Computed values

InAl$_3$As$_2$Sb$_2$ (space group R3m), (11-20) slab, 6.4 Å film
functional: DFT-PBEsol
EA: 4.91 eV

wolframite-type nickel tungstate
functional: DFT-PBEsol
remark: not the ground state
V/N: 10.4 Å3/atom
measured: volume = 10.65 Å³/atom (diffraction)

PtN$_2$O$_2$ (space group R-3m), Ag atom occupying a Pt lattice site, 1 in 7
functional: rVV10
total spin magnetic moment of the cell: 1 Bohr magnetons
largest atomic spin magnetic moment: 0.335 Bohr magnetons

V$_2$Pd$_3$ (space group I4/mmm)
functional: DFT-PBEsol
D(E) averaged from about 0.4 eV below to about 0.4 eV above E$_F$: 0.969 states/eV per atom